{"formula": "Zn2Cr2SiO7", "sg": "No. 113", "xc": "PBE+U", "volume [Å^3/atom]": 13.4}
{"formula": "BiSb3Se2Te4", "sg": "R3m", "case": "+2% biaxial strain in the (0001) plane", "xc": "PBE+D3(BJ)", "strain energy per atom [meV per atom]": 5.353, "mean biaxial stress (tension positive) [GPa]": 1.397}
{"formula": "Cd5S4Se", "sg": "No. 139", "xc": "PBE", "calculated band gap [eV]": 0.00}
{"formula": "LaY", "sg": "No. 160", "case": "(0001) in-plane biaxial strain of -1.5%, no out-of-plane cell relaxation", "xc": "r²SCAN", "avg. NN distance rNN [Å]": 3.597, "d_min(La–first shell) [Å]": 3.608, "distance from La to its farthest first-shell neighbor [Å]": 3.743}
{"formula": "WReO6", "sg": "No. 123", "case": "under biaxial strain of +3% in the (110) plane", "xc": "PBE", "a [Å]": 3.829, "lattice constant c [Å]": 7.860, "crystallographic density Dx [g/cc]": 6.726, "avg. NN distance rNN [Å]": 1.921, "d_min(W–first shell) [Å]": 1.914, "distance from W to its farthest first-shell neighbor [Å]": 1.991}
{"formula": "Sn2GeSi", "sg": "No. 25", "case": "under biaxial strain of -0.75% in the (100) plane", "xc": "revPBE+D3(BJ)", "near-Fermi-level density of states (DOS, window half-width ≈ 0.2 eV) [states/eV per atom]": 0.050}
{"formula": "NaBaNbBiO6", "sg": "No. 216", "case": "P = 16 GPa", "xc": "rSCAN", "calculated band gap [eV]": 0.00}
{"formula": "Cd4HfSnO8", "sg": "No. 10", "case": "under biaxial strain of -1% in the (010) plane", "xc": "mBJ", "calculated lowest direct band-gap energy E_dir [eV]": 2.744}
{"formula": "Ge2SiN4", "sg": "R3m", "xc": "GLLB-SC", "CBM effective mass [mₑ]": 0.38}
{"formula": "Zn2GaAl3O8", "sg": "No. 8", "xc": "PBEsol", "calculated band gap [eV]": 2.11}
{"formula": "Mg2SiO4 (magnesium orthosilicate)", "sg": "No. 139", "case": "P = 2.5 GPa", "xc": "HSE06@PBE", "calculated lowest direct band-gap energy E_dir [eV]": 6.098, "expt.": "Mg2SiO4 (forsterite, Pnma) at ambient pressure: band gap 8.7 eV (300 K, normal-incidence specular reflectance)"}
{"formula": "ScGaN2", "sg": "No. 123", "xc": "PET-OMat-S (machine-learned potential)", "elastic tensor component C44 [GPa]": 141.8}
{"formula": "Ba2TiNbO6", "sg": "No. 123", "xc": "MACE-MPA-0 (machine-learned potential)", "remark": "without LO-TO splitting", "ω_max(Γ) [cm⁻¹]": 463}
{"formula": "wurtzite AlSb", "sg": "P63mc", "case": "-2.25% uniaxial strain along [0001]", "xc": "GW (G₀W₀@PBE)", "calculated lowest direct band-gap energy E_dir [eV]": 1.317, "expt.": "unstrained AlSb (zincblende, F-43m): smallest direct gap 2.3 eV (295 K, critical point E0, electroreflectance)"}
{"formula": "RbCuCrN2", "sg": "No. 115", "xc": "PBEsol", "remark": "doubtful", "formation energy per atom [eV/atom]": -0.03}
{"formula": "MnCo", "sg": "No. 166", "case": "-2% strain applied along the [11-20] axis", "xc": "PBE", "remark": "doubtful", "net magnetic moment μ [μ_B/atom]": 0.29}
{"formula": "Mn3Co2Pt5", "sg": "No. 10", "xc": "SevenNet-l3i5 (machine-learned potential)", "bulk modulus [GPa]": 171}
{"formula": "AlB4P5", "sg": "No. 160", "xc": "PET-MAD-S 1.6 (machine-learned potential)", "frequency of the lowest Γ-point optical mode (negative values denote imaginary frequencies) [cm⁻¹]": 100.1}
{"formula": "ScAl3O6", "sg": "No. 8", "case": "under biaxial strain of +2.4% in the (100) plane", "xc": "r²SCAN", "a [Å]": 11.92, "b [Å]": 3.089, "lattice constant c [Å]": 5.893, "crystallographic density Dx [g/cc]": 3.500, "avg. NN distance rNN [Å]": 1.824, "d_min(Al–first shell) [Å]": 1.768}
{"formula": "CaMgF4", "sg": "No. 123", "case": "under biaxial strain of +2% in the (100) plane", "xc": "WC", "calculated band gap [eV]": 5.93}
{"formula": "Sc4Ni7Ga6", "sg": "No. 229", "xc": "PBE", "net magnetic moment μ [μ_B/atom]": 0.00}
{"formula": "2H-silicon carbide", "case": "-1.2% strain applied along the [1-100] axis", "xc": "PBEsol", "frequency of the lowest Γ-point optical mode (negative values denote imaginary frequencies) [cm⁻¹]": 251.9, "average electronic part of the relative permittivity": 7.143, "expt.": "unstrained SiC (P63mc): electronic permittivity 6.84 (along c, long-wavelength limit of Cauchy fit to measured indices)"}
{"formula": "Sc2Ge2S5", "sg": "No. 164", "xc": "LDA", "CBM effective mass [mₑ]": 0.36}
{"formula": "TbFe10Ge2", "sg": "No. 129", "xc": "PBE", "formation energy per atom [eV/atom]": -0.14}